At the PET-OMat-S (machine-learned potential) level, intermetallic MgYCo₄ (space group F4̄3m) shows a heat of formation of -0.14 eV/atom.
According to PBEsol, VZn2 (space group P6/mmm) (remark: not the ground state; doubtful) has a K_0 of 143 GPa.
According to SOGGA, sodium yttrium silver iodide (Na₂YAgI₆) (space group R3) has a V/N of 37.1 Å³ per atom.
At the r2SCAN level, AcLaTl₂SeS₃ (space group Pm) shows a heat of formation of -1.73 eV/atom.
According to PBEsol+DMFT, intermetallic ZrTi₂Co₆Sn₃ (space group Immm) has a largest local d moment surviving at long times in the paramagnet of 0.586 μB, an instantaneous d-shell moment (maximum over sites) of 1.590 μB and a quasiparticle mass enhancement factor m*/m_b of 2.096.
At the WC level, CaMg₂PAs (space group P3m1) shows a heat of formation of -0.97 eV/atom.
According to HSE06, MoNb2W3 (space group P4/mmm) has a V/N of 16.3 Å³ per atom.
According to PBEsol, Ca₄PSbO (space group I4mm) (remark: without LO-TO splitting) has a highest optical phonon frequency at Γ of 397 1/cm.
At the PBEsol level, intermetallic BaGa₅ (space group P6/mmm) shows a lowest ω_opt(Γ) (< 0 if imaginary) of 61.79 1/cm, a phonon-limited in-plane resistivity ρ_ab at 300 K of 28.27 μΩ·cm, a phonon resistivity ρ_ph parallel to c at T = 300 K of 134.3 μΩ·cm, an electron-phonon coupling constant λ of 1.362 and a mean free path l_e of conduction electrons at 300 K of 3.266 nm.
According to GW (G₀W₀@HSE06), TeO3 (space group R-3c) (-1.5% biaxial strain in the (11-20) plane) has a calculated E_gap of 4.12 eV. Measurements on unstrained TeO3 (VF3-type rhombohedral (phase I, beta-TeO3), R-3c) find a band gap of 3.25 eV (powder).
At the HISS level, MgCd₂S₂Te (space group P3m1) shows a calculated direct band gap of 1.340 eV.
According to PBEsol, yttrium oxyselenide (space group P3̄m1) (+2.4% biaxial strain parallel to (0001)) has a calculated direct band gap of 2.480 eV.
According to HSE06, dihafnium sulfide (space group P6₃/mmc) (+2.4% biaxial strain parallel to (101̄0)) (remark: doubtful) has an average DOS within approximately ±0.2 eV of the Fermi level of 0.394 states/eV per atom.
According to PBEsol+SOC, CrMn2Ni (space group Fm-3m) (+2.4% biaxial strain in the (001) plane) (remark: doubtful) has a calculated E_gap of 0.00 eV.
According to B3PW91, Be₂Cd₃Se₂Te₃ (space group Imm2) (under 2 GPa) has a calculated E_gap of 2.15 eV.
According to MVS, η-AuSn₄ (space group Ccce) (-1.5% [100] uniaxial strain) has an average DOS within approximately ±0.2 eV of the Fermi level of 0.368 states/eV per atom.
According to r2SCAN, CsRbH₂Te₂ (space group Pm) has a m_h* (harmonic average over directions) of 0.821 m_0.
At the PBEsol level, Al₇As₄Sb₃ (space group R3m) shows a heat of formation of -0.26 eV/atom.
At the r2SCAN+SOC level, MgLuCuP2 (space group P3m1) (remark: doubtful: it includes the strain energy of another functional's geometry) shows a heat of formation of -1.02 eV/atom.
At the PBEsol level, InGeSb (space group P63mc) shows a K_0 of 43 GPa.
At the PBEsol level, Ba2Zn4AlGaCd2 (space group Amm2) shows a heat of formation of -0.23 eV/atom.
According to HISS, tantalum vanadium tungsten carbide (Ta₃VW₂C₃) (space group P3m1) has a calculated E_gap of 0.00 eV.
According to r2SCAN, LiLuC2O6 (space group R-3) (+2.4% uniaxial strain along [0001], other dimensions held) has an average nearest-neighbor distance of 1.473 angstrom, a d_min(Li–first shell) of 2.207 angstrom and a distance from Li to its farthest first-shell neighbor of 2.207 angstrom.
According to PBEsol, Cs2ScAlTe4 (space group C2) has a low-frequency dielectric constant of 8.6.
According to r2SCAN, intermetallic Sc₄MgZn₃Sn₄ (space group Imm2) has a lowest ω_opt(Γ) (< 0 if imaginary) of -32.32 1/cm.
According to r2SCAN, potassium silver bismuth phosphide (K₃Ag₃BiP) (space group R3m) (remark: doubtful) has an electron effective mass of 0.29 m_0.
According to r2SCAN, scandium disilicide (space group P6/mmm) (remark: without LO-TO splitting) has a highest optical phonon frequency at Γ of 453 1/cm.
At the vdW-DF-cx level, scandium indium yttrium nitride (Sc₂In₃YN₆) (space group C2/m) shows a calculated E_gap of 1.92 eV.
At the HISS level, intermetallic ScZrZn (space group P4/nmm) shows a calculated E_gap of 0.00 eV.
According to PBEsol, intermetallic Zr₂Ni₂Sn (space group Cmmm) ((010) plane strained biaxially by +1.5%, remaining dimensions unchanged) has an average DOS within approximately ±0.2 eV of the Fermi level of 0.662 states/eV per atom, an energy relative to the unstrained structure of 6.893 meV/atom and a mean in-plane normal stress in the tension-positive convention of 4.109 GPa.
At the PET-OMat-S (machine-learned potential) level, intermetallic Cu₄Al₃ (space group Immm) (remark: without LO-TO splitting) shows a highest optical phonon frequency at Γ of 346 1/cm.
According to PET-OMAD-S (machine-learned potential), intermetallic BaPtZnIn (space group R3m) (+0.75% [0001] uniaxial strain) has a lowest ω_opt(Γ) (< 0 if imaginary) of 56.35 1/cm.